Calculated properties

Ge2BiSbTe5 (010) [#8], slab thickness = 6.1 Å by GGA-PBE (remark: doubtful: it includes the strain energy of another functional's geometry) -> γ_surf 0.08 J/m²
ordered InP0.5Sb0.5 [#156], neutral In-on-Sb antisite defect (site 2 of 2), 32-atom cell, μi = μi(pure element) by MACE-MPA-0 (machine-learned potential) -> formation enthalpy 0.91 eV
ordered SnSe0.5Te0.5 (11-20) [#166], slab thickness = 8.8 Å by HSE03 -> computed E_gap 0.98 eV
ordered In0.75Ga0.25Sb [#215] by r²SCAN -> enthalpy of formation -0.23 eV per atom
InP (110), slab thickness = 6.3 Å by r²SCAN -> CBM depth below vacuum 4.48 eV [lab value: electron affinity = 4.4 eV ((110) face, derived from the photoelectric threshold)]
ZrGeO4 [Cmmm], (010) surface, 13.4 Å film by GGA-PBEsol -> γ_surf 1.09 J/m²
BiSbSe2Te [#160], 2D sheet, 2 layers thick by WC -> computed E_gap 0.51 eV [lab value: bulk BiSbSe2Te (tetradymite solid solution, R-3m): band gap = 0.3 eV (77 K, scanning tunneling spectroscopy)]
ordered Si0.125Ge0.875 [#35], Al incorporated on the Ge sublattice (site 4 of 4), doped at 1 in 28, biaxially strained by -1% in the (110) plane by GGA-PBE (remark: doubtful: it includes the strain energy of another functional's geometry) -> substitution energy 0.20 eV
MoW2 (110) [#67], slab thickness = 5.1 Å by GGA-PBE (remark: doubtful: it includes the strain energy of another functional's geometry) -> γ_surf 3.22 J/m²
W4S3O5, neutral O vacancy (site 3 of 4) in a sheet, 36 atoms/cell by GGA-PBEsol -> computed max. energy gap near EF 0.866 eV, computed E_gap (HOMO-LUMO) 0.866 eV
NiSi, (001)-cut slab, thickness: approx. 8 Å by GGA-PBE -> length of lattice vector a 3.391 Å, b lattice parameter 5.143 Å, average nearest-neighbor distance 2.281 Å, thickness d from the bottommost to the topmost atom 7.012 Å
Nb2C (11-20) [#164], slab thickness = 7.8 Å by GGA-PBE -> γ_surf 2.97 J/m²
W by LDA+SOC -> DOS within ~0.2 eV of EF 0.426 states/eV per atom, average electron speed at the Fermi level 8.005 10⁵ m/s
ordered Cd0.5Zn0.5Se (11-20) [#160], slab thickness = 4.2 Å by LDA -> ionization potential (IP) 5.96 eV
ordered GeS1.5Se0.5, As incorporated on the Se sublattice in a sheet, 1-in-6 replacement by PET-OMAD-S (machine-learned potential) -> substitution energy 1.35 eV
ordered Ge0.5Si0.5O2 (010) [#65], slab thickness = 6.2 Å by GGA-PBE -> average nearest-neighbor distance 1.793 Å, geometric slab thickness excluding atomic radii 5.630 Å, shortest interatomic distance 1.696 Å
Hg2OI [C2/c] by vdW-DF-cx -> computed E_gap 0.92 eV
TaNbRu2 [P4/mmm], (110) surface, 8.7 Å film by GGA-PBE -> average nearest-neighbor distance 2.653 Å, geometric slab thickness excluding atomic radii 6.723 Å, shortest interatomic distance 2.577 Å
beta-MoSi2 [#180], P incorporated on the Si sublattice, 5.56% P doping by r²SCAN -> length of lattice vector a 4.588 Å, lattice constant c 6.589 Å, mean distance between the dopant and its 10 nearest neighbours 2.617 Å, ΔV_atom/V_atom 0.136 %
AlMo6Si [#200], neutral Al vacancy, 32-atom cell, μi = μi(pure element) by PET-MAD-S 1.6 (machine-learned potential) -> formation enthalpy 3.89 eV
MoW2S5Se [#8], 2D sheet, layer number N = 1 by r²SCAN+D3(BJ) -> average nearest-neighbor distance 2.414 Å, thickness d from the bottommost to the topmost atom 3.292 Å, length of lattice vector a 3.195 Å, b lattice parameter 16.58 Å
2H-SiC by HSE06 -> computed E_gap 3.16 eV [lab value: band gap = 3.2 eV (2H)]
Al5P3As2 [R3m], (11-20) surface, 4.0 Å film by HSE03 -> CBM depth below vacuum 3.58 eV
ordered Si0.5Sn0.5 [#160], Sb incorporated on the Sn sublattice (next to 4 Sn), 1-in-16 replacement by GGA-PBEsol -> length of lattice vector a 4.225 Å, lattice constant c 41.69 Å, mean distance between the dopant and its 4 nearest neighbours 2.804 Å, ΔV_atom/V_atom 0.181 %
hexagonal WN (11-20) [#187], slab thickness = 5.7 Å by r²SCAN+rVV10 (remark: doubtful: it includes the strain energy of another functional's geometry) -> γ_surf 2.25 J/m²
WSiC2 [#186], Ga incorporated on the Si sublattice, 1-in-8 replacement by GGA-PBE (remark: doubtful: it includes the strain energy of another functional's geometry) -> substitution energy 1.08 eV
MnOF [#62], 2D sheet, 2 layers thick by r²SCAN+rVV10 -> electron work function 7.09 eV
InMgMn6C2 [#225] by r²SCAN (remark: doubtful) -> Debye temperature ΘD from the average sound velocity 515.8 K
IrCoSi2 [P21], (100) surface, 9.2 Å film by RPBE -> electron work function 4.68 eV
WTaS3Se [#156], P incorporated on the S sublattice (site 1 of 3), 16.7% P doping by r²SCAN -> DOS within ~0.4 eV of EF 0.327 states/eV per atom
Al7Te10 [#155], neutral Te vacancy (site 1 of 5), Te-rich case, periodic cell with 34 atoms by PBE+D3(BJ) (remark: doubtful: it includes the strain energy of another functional's geometry) -> formation enthalpy 2.59 eV
GaBa3N3, (0001)-cut slab, ca. 8 Å thick, in the ordered crystal's own setting, outermost Ga sites occupied by Sc by HSE06 -> ionization potential (IP) 2.87 eV